formula; space group; system; functional; remark; volume per atom [Å^3/atom]; lab value
Re2P; Pnma; -; r2SCAN; -; 13.6; volume = 13.62 Å³/atom (diffraction)
B1 lead monoselenide; -; -; r²SCAN0; -; 29.2; volume = 28.67 Å³/atom (298 K, diffraction)
α-germanium(II) telluride; R3m; using the r2SCAN-rVV10 relaxed structure; AFQMC; in a supercell of 8 atoms, carried to the infinite crystal by the RPA; 27.9; GeTe (Fm-3m): volume = 27.27 Å³/atom (diffraction)
Fe7C3; Pnma; -; HSE06+D3; -; 9.6; volume = 9.31 Å³/atom (diffraction)
CuCd(SeO3)2; P21/c; -; revPBE+D3; -; 14.3; volume = 14.13 Å³/atom (293 K, diffraction)
demicheleite-(I) (BiSI); Pnma; -; rev-vdW-DF2; -; 30.8; volume = 29.62 Å³/atom (diffraction)
YAG (Y3Al5O12); Ia-3d; -; vdW-DF-cx; -; 10.8; volume = 10.77 Å³/atom (293 K, diffraction)
2-manganese tetraphosphide; P-1; -; HSEsol; -; 13.9; volume = 14.61 Å³/atom (diffraction)